Computed values

crystal	symmetry	system	theory	atomic volume [Å³ per atom]	observed
rhombohedral Cd₃HgZn₃S₇	R3m, No. 160	-	DFT-PBEsol	22.3	-
monoclinic La₂Ag₂O₅	C2/m, No. 12	4 GPa	HSE12s	14.5	-
rhombohedral Cd₂Be₂S₃Se	R3m, No. 160	-	DFT-PBEsol	19.9	-
SnGe5Si2	R3m	-	PET-MAD-S 1.6 (machine-learned potential)	23.7	-
tetragonal In₄GaAs₄Sb	I-4m2, No. 119	(001) plane strained biaxially by -0.75%	DFT-r2SCAN	28.4	-
As4Se5	P21/m	at 1.5 GPa	rVV10	26.5	-
rhombohedral Ba₂In₃Ge	R-3m, No. 166	-	SCAN+rVV10	28.7	-
tetragonal LaFeC	P4/nmm, No. 129	-	BEEF-vdW	17.2	-
Zn3CuO4	Pm-3m	-	r2SCAN+D3(BJ)	9.5	-
Ag2CuGeS4	I-4	-	vdW-DF2	24.0	-
rhombohedral BeCd₄S₂Te₃	R3m, No. 160	-	DFT-r2SCAN	28.6	-
orthorhombic VRu	Cmmm, No. 65	-	DFT-HSE06	13.2	VRu (Pm-3m): volume = 13.50 Å³/atom (diffraction)
rhombohedral Ge₃Si₁₁	R3m, No. 160	under uniaxial strain of +0.8% in the [1-100] direction	DFT-r2SCAN	20.7	-
orthorhombic HfTaMo₂C₄	Cmmm, No. 65	-	DFT-PBEsol	10.8	-
monoclinic In₄Se₃S	Pm, No. 6	-	SevenNet-0+D3(BJ) (machine-learned potential)	29.0	-
tetragonal Na₂CdSnTe₄	I-4, No. 82	-	DFT-r2SCAN	38.4	-